Task: estimate the GGA-PBEsol result for Gd₃TiO (space group P4̄m2, tetragonal) (in the Gd₃ZrO lattice) (remark: doubtful).
Answer: magnetic moment 0.00 μB per atom

Q: What does HSE06+D3 give for PNO₂F₆ (space group C2/m, monoclinic) (at 3 GPa)?
A: The computed smallest direct gap is 6.024 eV.

Q: What does GGA-PBEsol give for YSc₃Pt₄Sb₄ (space group P4̄3m, cubic)?
A: The density is 9.583 g/cm³, the mean distance to the nearest neighbour is 2.739 Å, the lattice constant a is 6.369 Å, the mean distance from Y to its 4 nearest neighbours is 2.817 Å and the mean distance from Sc to its 4 nearest neighbours is 2.739 Å.

Q: What does SCAN+rVV10 give for matlockite-type BaHCl?
A: The volume is 22.8 Å³ per atom.
In the lab, BaHCl (P4/nmm) shows a volume of 23.29 Å³/atom (diffraction).

Q: What does r²SCAN give for Hg₄Mg₂SeTe₅ (space group Cm, monoclinic)?
A: The formation energy is -0.51 eV per atom.

Q: What does GLLB-SC give for CdZn2Te3 (space group Cc) (-1.5% biaxial strain in the (001) plane)?
A: The computed smallest direct gap is 1.709 eV.

Q: What does HISS+SOC give for SrMgZnAl (space group F-43m) (at 1.5 GPa) (remark: without LO-TO splitting)?
A: The highest zone-center phonon is 233 cm⁻¹.

Task: estimate the vdW-DF3-opt2 result for defect chalcopyrite CdAl2Se4 (space group I-4).
Answer: formation energy -0.81 eV per atom